PBE gives Cd5S4Se [R3m] a calculated lowest direct bandgap of 0.789 eV.

r2SCAN predicts that tetragonal SrTiO3 [I4/mcm] (+1.5% shear strain between [110] and [001]) has a calculated lowest direct bandgap of 2.490 eV. Measurements on unstrained SrTiO3 (perovskite, I4/mcm) find a band gap of 3.26 eV (single crystal, 3 K, optical absorption).

HSE06@PBE predicts that rutile stannic oxide [P4₂/mnm] (+3% uniaxial strain along [001], other dimensions held) has a calculated lowest direct bandgap of 2.281 eV. Experimentally, unstrained SnO2 (P42/mnm) has a band gap of 3.6 eV (300 K, optical).

PBE0@PBE gives orthorhombic Al₄P₂AsSb [Pmm2] a calculated lowest direct bandgap of 1.972 eV.

HSE06@PBE predicts that orthorhombic SiPBr [Ima2] (+1% uniaxial strain along [001]) has a calculated lowest direct bandgap of 1.931 eV.

HSE06@PBE predicts that h-boron nitride (-0.5% biaxial strain in the (0001) plane) has a calculated lowest direct bandgap of 4.896 eV. In experiments on BN (hexagonal (layered), P63/mmc), the smallest direct gap is 6.42 eV (film, 300 K, photocurrent excitation spectroscopy).

HSE06@PBE gives Nowotny–Juza lithium zinc phosphide (-1% biaxial strain in the (001) plane) a calculated lowest direct bandgap of 2.476 eV.

PBE predicts that trigonal CdZn₅O₆ [P3m1] (+1% biaxial strain in the (0001) plane, other dimensions held) has a calculated lowest direct bandgap of 0.231 eV.

GW (G0W0@PBE) predicts that orthorhombic silicon diselenide [Ibam] has a calculated lowest direct bandgap of 3.414 eV.

HSE06 gives rhombohedral La₃LuO₆ [R3̄] a calculated lowest direct bandgap of 5.444 eV.

PBE+D3(BJ) predicts that orthorhombic Ga₂AlAs₃ [Imm2] (-1.5% biaxial strain in the (001) plane) has a calculated lowest direct bandgap of 1.019 eV.

HSE06@PBE gives TlRbAu2O4 [Amm2] (on the lattice of CsRbAu2O4) a calculated lowest direct bandgap of 3.421 eV.

r2SCAN predicts that MoSeTe [P-6m2] has a calculated lowest direct bandgap of 0.706 eV.

PBE0 gives cubic zirconium orthosilicate [F4̄3m] (on the lattice of TiSiO4) a calculated lowest direct bandgap of 7.384 eV.

r2SCAN gives cubic ordered Zn₀.₂₅Cd₀.₇₅O [P4̄3m] (+2.25% uniaxial strain along [001], other dimensions held) a calculated lowest direct bandgap of 0.166 eV. Measurements on unstrained Zn0.25Cd0.75O (alloy, Fm-3m) find an optical gap of 2.8 eV.

HSE06@PBE gives alumotantite (aluminium tantalate) (+1% biaxial strain in the (010) plane) a calculated lowest direct bandgap of 5.354 eV.

r2SCAN predicts that trigonal ordered Ge₀.₆₂₅Si₀.₃₇₅ [P3m1] has a calculated lowest direct bandgap of 0.618 eV.

HSEsol gives Y3Sc2In3N8 [Pm] (+3% uniaxial strain along [010], other dimensions held) a calculated lowest direct bandgap of 2.134 eV.

HSE06 gives Mg3P2 [Ia-3] a calculated lowest direct bandgap of 2.240 eV. As measured, it has a band gap of 1.6 eV (approximate value).

rev-vdW-DF2 gives InScN2 [P3m1] a calculated lowest direct bandgap of 1.348 eV.

PBEsol predicts that trigonal Y₂InN₃ [P3̄m1] has a calculated lowest direct bandgap of 0.886 eV.

GW (G0W0@PBE) predicts that monoclinic ordered Ge₀.₇₅Si₀.₂₅O₂ [P2/m] has a calculated lowest direct bandgap of 4.479 eV.

GW (G0W0@LDA) predicts that AlN [Fm-3m] (-3% biaxial strain in the (001) plane, other dimensions held) has a calculated lowest direct bandgap of 7.846 eV. In the lab, AlN (F-43m) shows a smallest direct gap of 5.93 eV (film, spectroscopic ellipsometry).

PBEsol gives trigonal BaCaSb₄O₁₂ [P3̄1m] (+0.8% biaxial strain in the (0001) plane) a calculated lowest direct bandgap of 2.855 eV.